Computed values

| compound | symmetry | case | measured | theory | result |
|---|---|---|---|---|---|
| 2H-tungsten disulfide | - | bromine-for-sulfur substitution, under +2.4% of biaxial strain in the (0001) plane, 25% Br | - | WC | theoretical HOMO-LUMO energy gap ΔE_HL 0.000 eV |
| Ge3C | No. 186 | - | - | r2SCAN+rVV10 | N(E) within ~0.2 eV of E_F 0.151 states/eV per atom |
| Sr2H3NO6 | No. 189 | - | volume 11.20 Å³/atom (293 K, diffraction) | DFT-r2SCAN | mean atomic volume 11.2 Å^3/atom |
| Al12P9SbAs2 | No. 8 | - | - | DFT-r2SCAN | average nearest-neighbor distance around As (CN = 4) 2.422 Å; average nearest-neighbor distance around Sb (CN = 4) 2.584 Å |